rev-vdW-DF2 gives Al6Ni3Cu in Amm2 (remark: doubtful: it includes the strain energy of another functional's geometry) a ΔH_f of -0.41 eV/atom.
LDA gives GaCoRuV(110) in F-43m (thickness t = 6.2 Å) a D(E) averaged from about 0.2 eV below to about 0.2 eV above E_F of 0.876 states/eV per atom and a maximum atom-resolved spin moment of 0.005 Bohr magnetons.
HSE06+D3 gives a 2D slab of ordered Zr0.75Ti0.25Se2 in R-3m (2 layers thick) a calculated direct gap E_g,dir of 0.725 eV.
BEEF-vdW predicts that the (100) surface of In4AlAs5 in I-4 (19.0 Å film) has an E_vac − E_VBM of 4.84 eV.
r2SCAN gives Sn2Ta(010) in Fddd (thickness t = 7.3 Å) a surface energy per unit area of 1.30 J m⁻².
r2SCAN+rVV10 gives BiIn5Ag2Ni2(11-20) in P3m1 (thickness t = 4.5 Å) (remark: doubtful) a D(E) averaged from about 0.2 eV below to about 0.2 eV above E_F of 0.487 states/eV per atom.
WC predicts that a neutral Rh-on-Cu antisite in Mg4Rh2AuCu in R-3m (32-atom cell) has a D(E) averaged from about 0.4 eV below to about 0.4 eV above E_F of 0.335 states/eV per atom.
HSE06 gives Nb6WRh in Pm-3 a D(E) averaged from about 0.4 eV below to about 0.4 eV above E_F of 0.744 states/eV per atom.
HSE06 gives copper zinc germanium selenide in Fmm2 a photon energy at which the absorption coefficient reaches 10 μm⁻¹ of 1.753 eV, a reflectivity at 589 nm of 31.12 %, a n at 589 nm of 3.256, a k (589 nm) of 0.892, a n at 193 nm of 2.437 and a k (193 nm) of 1.648.
r2SCAN gives ZnCoIr2 in R3m a min. optical phonon freq. at Γ (imag. as negative) of 61.86 cm^-1.
HSE06 predicts that Bi incorporated on the vanadium sublattice (Bi_V) in scandium vanadate in C2/c (1 of 4 replaced) (remark: doubtful: two programs disagree under PBEsol) has a substitutional energy of 6.79 eV.
In the lab, AlCuNi2 (alloy, Pm-3m) shows a formation enthalpy of -155.6 kJ/mol (high-temperature direct reaction calorimetry). HSE06 gives AlCuNi2 in Pmmm (remark: doubtful: it includes the strain energy of another functional's geometry) a ΔH_f of -0.37 eV/atom.
MS2 predicts that a film with its surfaces parallel to the (100) planes of germanium telluride (ca. 12 Å thick) has a conduction band minimum below the vacuum level of 3.81 eV.
optB86b-vdW gives Hf3S2Se3Te in Cm (remark: doubtful: the gap is so narrow that the bands may be crossed or inverted) a calculated band gap of 0.08 eV.
PBEsol gives rock-salt strontium sulfide(001) (thickness t = 17.9 Å) an E_vac − E_VBM of 4.59 eV.
PET-MAD-S 1.6 (machine-learned potential) gives θ-Ga2Cu(001) in P4/mmm (thickness t = 11.5 Å) a surface energy per unit area of 1.04 J m⁻².
HSE06 predicts that BiLi3O4 in P2/c (remark: doubtful) has a calculated width of the largest electronic gap close to E_F of 3.069 eV.
HSE06 predicts that Zn substituting for Zr in Zr3O in P6322 (1 in 18) has a D(E) averaged from about 0.4 eV below to about 0.4 eV above E_F of 0.449 states/eV per atom.
sX-LDA predicts that ordered Cd0.8Zn0.2S0.6Se0.4 in Cm has a calculated band gap of 1.50 eV.
HSE06 predicts that Cu incorporated on the Hg sublattice (Cu_Hg) (next to 2 Se and 2 Te) in ordered Mg0.25Hg0.75Se0.5Te0.5 in Pmm2 (1 of 12 replaced) (remark: doubtful: it includes the strain energy of another functional's geometry) has a substitutional energy of 0.72 eV.
PBEsol gives Ta incorporated on the Hf sublattice (Ta_Hf) in InMn4Hf in F-43m (1 of 4 replaced) a substitutional energy of 0.24 eV.
PBEsol predicts that Ba2MgBi2 in Ibam has a ΔH_f of -0.84 eV/atom.
rev-vdW-DF2 gives Ga2Mg2Te2Se3 in C2/m a V/N of 26.0 Å3/atom.
r2SCAN+SOC gives PtIrLa3(110) in C2/m (thickness t = 8.2 Å) a workfunction of 2.78 eV.
r2SCAN gives Ga incorporated on the Zn sublattice (Ga_Zn) in ZnBeSi2P4 in I-4 (1 of 4 replaced) an a-axis length of 5.245 Å, a c-axis length of 10.31 Å, a mean distance between the dopant and its 4 nearest neighbours of 2.353 Å and a relative change in volume per atom of -0.164 %.
HISS predicts that Sn4AgPd(101) in P4/mmm (thickness t = 11.4 Å) has a calculated band gap of 0.00 eV.
HSE12 predicts that Mo2WSTeSe4 in Cm (remark: doubtful: it includes the strain energy of another functional's geometry) has a mixing energy relative to WMo2SSe5 and WMo2STe5 in the Cm structure of 8.389 meV per atom.
HSE06 gives the (100) surface of In2Ga2S3Se3 in C2 (4.8 Å film) (remark: doubtful: it includes the strain energy of another functional's geometry) a surface energy per unit area of 0.24 J m⁻².
vdW-DF2 predicts that a film with its surfaces parallel to the (11-20) planes of GaZnTi (approximately 8 Å thick, with In on the outermost Ga sites) has a workfunction of 4.75 eV.
LDA gives a neutral Sb-on-Cd antisite in CdSb2 in I4122 (24-atom cell, Cd-rich) (remark: doubtful: it includes the strain energy of another functional's geometry) an energy of formation of 0.90 eV.
PBEsol predicts that CuSrGe in P63/mmc has a V/N of 22.7 Å3/atom.
HSE06 predicts that the (100) surface of BaAuAgGe2 in I-4m2 (4.6 Å film) (remark: doubtful: it includes the strain energy of another functional's geometry) has a surface energy per unit area of 0.71 J m⁻².